DFT results

Q: What does r2SCAN+rVV10 give for Te2SO7 in Pmn21?
A: The static εr is 14.8.

Task: estimate the hybrid DFT (HSE06) result for LiCdBO3 in P-6.
Answer: computed minimum direct band gap 4.20 eV

Task: estimate the DFT (r2SCAN) result for HfNF in P6₃/mmc.
Answer: formation energy from the elements -2.80 eV per atom

Q: What does DFT (r2SCAN) give for Li₂NiH₄ in I4/mmm?
A: The computed bandgap is 0.00 eV.

Q: What does DFT (r2SCAN) give for KCuO in I4/mmm?
A: The cell volume per atom is 19.6 Å^3/atom.
In experiments on KCuO (I4/mmm), the volume is 19.82 Å³/atom (diffraction).

Q: What does optB86b-vdW give for SrPbAu₄S₄ in C2?
A: The mass density is 8.37 g/cm^3 and the energy relative to the most stable decomposition products is 31 meV atom⁻¹.

Q: What does constrained RPA (on PBEsol's bands without spin) give for RbKAgF₆ in Cm?
A: The constrained-RPA on-site interaction U for the frontier d manifold is 4.3 eV, the Hund's exchange JH of the frontier d bands from constrained RPA is 0.40 eV, the correlation strength U/W of the frontier d bands from constrained RPA is 6.31 and the ion-to-ion electron-transfer cost over the orbitals' spread due to hopping is 8.74.

Task: estimate the DFT (PBE) result for chalcopyrite-type LiPN₂.
Answer: modulus of rigidity 99 GPa and elastic modulus 239 GPa

Q: What does DFT (r2SCAN) give for KTi₂F₇ in I4/mmm?
A: The cell volume per atom is 12.7 Å^3/atom.

Q: What does DFT (r2SCAN) give for Ti₅MoSb₂ in P4₂/mcm?
A: The net spin moment is 0.00 μB/atom.

Task: estimate the DFT (r2SCAN) result for Ti₃Be₅ in P4/mmm.
Answer: maximum local moment m_max 0.56 Bohr magnetons, μ0M 0.08 T, abs((N_↑ − N_↓)/(N_↑ + N_↓)) at EF 5 % and energy advantage of parallel spin alignment over the best alternative arrangement -6 meV per magnetic atom

Task: estimate the DFT (PBE) result for NaMnVO4 in Cmcm.
Answer: maximum local moment m_max 3.89 Bohr magnetons, μ0M 0.00 T and energy advantage of parallel spin alignment over the best alternative arrangement -28 meV per magnetic atom